Calculated properties

tetragonal C1 N1 Ti1 Zr1 in P4/mmm by PBEsol => single-crystal elastic constant C13 112.1 GPa, single-crystal elastic constant C33 509.7 GPa, single-crystal elastic constant C44 161.0 GPa, polycrystalline Poisson's ratio ν (Hill average) 0.215, vL (polycrystal) 9.048 km s⁻¹, shear sound speed (polycrystalline) 5.452 km s⁻¹ [experiment: C1 N1 Ti1 Zr1 (alloy, Fm-3m): Poisson's ratio 0.21 (sound velocity)]
rhombohedral Al2 As1 Sb1 in R3m by PBEsol => single-crystal elastic constant C13 33.31 GPa, single-crystal elastic constant C33 120.2 GPa, single-crystal elastic constant C44 28.58 GPa
rhombohedral Bi2 Ge1 Sn1 Te5 in R3m by optB88-vdW => single-crystal elastic constant C13 17.62 GPa, single-crystal elastic constant C33 34.14 GPa, single-crystal elastic constant C44 10.41 GPa, polycrystalline Poisson's ratio ν (Hill average) 0.297
Zn2AsI in R3m by LDA => single-crystal elastic constant C13 14.67 GPa, single-crystal elastic constant C33 55.80 GPa, single-crystal elastic constant C44 8.96 GPa